First-principles data

[PET-OMat-S+D3(BJ) (machine-learned potential)] Zn2SeTe (I-42d, #122): heat of formation = -0.51 eV/atom
[r²SCAN+rVV10] RbMoF6 (R-3, #148): heat of formation = -2.93 eV/atom [observed: formation enthalpy = -2099 kJ/mol (298 K, alkaline hypochlorite hydrolysis calorimetry)]
[LAK] Mg3ZrIr4 (P4/mmm, #123): heat of formation = -0.69 eV/atom
[HSE06 hybrid DFT] CaCuMgSi2 (I-4m2, #119): heat of formation = -0.33 eV/atom
[WC] YPd5Si (P4/mmm): heat of formation = -0.83 eV/atom
[DFT-LDA] ScAu2Sb (I4/mmm, #139): heat of formation = -0.59 eV/atom
[r2SCAN meta-GGA] MgAsTe (Pmn21, #31): heat of formation = -0.39 eV/atom
[HSE06 hybrid DFT] Hf3ZrCN3 (Immm, #71) (remark: doubtful: it includes the strain energy of another functional's geometry): heat of formation = -1.65 eV/atom